Simulation summary

Within r2SCAN meta-GGA, HfSiC2 [R3m] is found to have a volume of 13.1 Å³ per atom. When Cu (Fm-3m) is measured, the volume is 11.83 Å³/atom (diffraction). fcc copper was studied in DFT-LDA, where its volume equals 10.9 Å³ per atom. Within PET-MAD-S 1.6 (machine-learned potential), VScC2 [R-3m] is found to have a volume of 10.5 Å³ per atom. In experiments on unstrained W (Im-3m), the volume is 15.85 Å³/atom (298 K, diffraction). Within PET-OMat-S (machine-learned potential), W [Im-3m] (-1.5% biaxial strain in the (001) plane) is found to have a volume of 15.9 Å³ per atom. Pb4C3Ge [P-4m2] (-1% biaxial strain in the (001) plane) was studied in DFT (PBEsol), where its volume equals 21.3 Å³ per atom. Measurements on NbC (Fm-3m) find a volume of 11.16 Å³/atom (diffraction). rock salt niobium(IV) carbide was studied in PET-MAD-S 1.6 (machine-learned potential), where its volume equals 11.4 Å³ per atom. Experimentally, unstrained ScAlO3 (Pnma) has a volume of 9.30 Å³/atom (293 K, diffraction). scandium orthoaluminate [R3c] (-1.6% biaxial strain in the (0001) plane) was studied in PET-OMat-S (machine-learned potential), where its volume equals 9.8 Å³ per atom. Within r2SCAN meta-GGA, CuPt-ordered GaInAs2 is found to have a volume of 25.6 Å³ per atom. In experiments on unstrained Cr2As (P4/nmm), the volume is 13.64 Å³/atom (diffraction). Cr2As [P4/nmm] (+1% biaxial strain in the (001) plane) was studied in DFT-LDA, where its volume equals 12.5 Å³ per atom. As measured, unstrained GeO2 (P42/mnm) has a volume of 9.20 Å³/atom (diffraction). Within DFT (PBE), germanium oxide [C2/c] (-0.8% biaxial strain in the (001) plane) is found to have a volume of 16.3 Å³ per atom. As measured, HgO (Imm2) has a volume of 16.13 Å³/atom (diffraction). HgO [F-43m] was studied in DFT-LDA, where its volume equals 17.1 Å³ per atom. Na6PBi [P-6m2] (+2.25% biaxial strain in the (0001) plane) was studied in PET-OMAD-S (machine-learned potential), where its volume equals 28.0 Å³ per atom.